DFT results

Within PBEsol, Fe3Ir (P6_3/mmc) is found to have a N(E) within ~0.2 eV of E_F of 1.192 states/eV per atom.
CaLa2CoO6 (R-3) was studied in MACE-MPA-0 (machine-learned potential), where its cell volume per atom equals 13.2 Å3/atom.
double perovskite Ba2MnWO6 (Fm-3m) was studied in LDA (remark: not the ground state), where its maximum local spin moment equals 4.156 μB. As measured, Ba2MnWO6 (Fm-3m) has an ordered moment of 4.5 μB (cubic double perovskite, for Mn, 2 K, neutron powder diffraction).
TiSi3O8 (P2/m) (+1.5% biaxial strain in the (001) plane, other dimensions held) was studied in PBEsol, where its harmonic mean of the directional hole effective masses equals 1.538 m_0, its energy relative to the unstrained structure equals 7.641 meV per atom and its mean in-plane stress σ_∥ (positive = tensile) equals 9.558 GPa.